First-principles data

* silver gold nitride (AgAu₂N) (P4/mmm), +1% biaxial strain parallel to (001): PW91 volume 20.4 Å³ per atom
* Ge₂Si (C2/m), external pressure of 2 GPa: Tersoff (force field) volume 21.2 Å³ per atom
* zirconium titanium nitride (ZrTi₂N₃) (I4/mmm): SevenNet-0 (machine-learned potential) volume 10.7 Å³ per atom
* magnesium tin oxide (MgSnO₂) (Imma), +1.5% uniaxial strain parallel to [010]: DFT-LDA volume 16.1 Å³ per atom
* cristobalite-like germanium diselenide (I4̄2d), -1.6% uniaxial strain parallel to [100]: GGA-PBEsol volume 26.5 Å³ per atom
* ordered InP₀.₅As₀.₅ (R3m), +2% uniaxial strain parallel to [112̄0]: GFN1-xTB (tight binding) volume 27.4 Å³ per atom
* boron phosphide (P6̄m2), initial structure: WC type: DFT-LDA volume 10.0 Å³ per atom [experiment: BP (F-43m): volume 11.68 Å³/atom (diffraction)]
* ordered W₀.₂₅Mo₀.₇₅S₁.₇₅Te₀.₂₅ (P3m1), -2% biaxial strain parallel to (0001): GFN1-xTB (tight binding) volume 17.1 Å³ per atom
* Ag5PS4Cl2 (Amm2), +3% uniaxial strain along [001]: GGA-PBEsol volume 20.7 Å³ per atom [experiment: unstrained Ag5PS4Cl2 (Amm2): volume 21.53 Å³/atom (diffraction)]
* GeIrPdSi (Pmn2₁): PET-OMat-S (machine-learned potential) volume 15.5 Å³ per atom
* germanium nitride (I4̄3d), +2.4% uniaxial strain parallel to [110]: DFT-LDA volume 11.0 Å³ per atom
* CuAu3 (Pm-3m): GGA-PBEsol volume 15.7 Å³ per atom [experiment: volume 15.76 Å³/atom (diffraction)]
* hafnium scandium nitride (HfSc₃N₄) (Pm3̄m): GGA-PBE volume 11.5 Å³ per atom
* yttrium cobalt carbide (YCoC₂) (Amm2): PET-OMat-S (machine-learned potential) volume 12.0 Å³ per atom
* BaBiNaO₆Zr (F4̄3m): MACE-MPA-0 (machine-learned potential) volume 15.1 Å³ per atom
* scandium aluminum nitride (Sc₄Al₃N₇) (R3̄m): r2SCAN meta-GGA volume 10.1 Å³ per atom